DFT results

Compound; Space group; Theory; V/N [Å3/atom]; experiment
InGaTe2; P-6m2; PBE+D3(BJ); 32.3; -
BiIn₂P; P4mm, #99; PBE; 27.7; -
Mg3I5Cl; P31m; PET-OMAD-S+D3(BJ) (machine-learned potential); 29.7; -
B11 TiAg; P4/nmm; PBEsol; 16.6; TiAg (P4/mmm): volume = 17.17 Å³/atom (diffraction)
AlTi₂Si₂Ge; C2, #5; PBE; 15.3; -
AgAu₄; P-1, #2; PET-OMat-S (machine-learned potential); 17.9; -
SnSiGe2O8; P2; PBE+D3; 9.8; -
CdMgTe₂; R3m, #160; CHGNet 0.3.0 (machine-learned potential); 35.2; -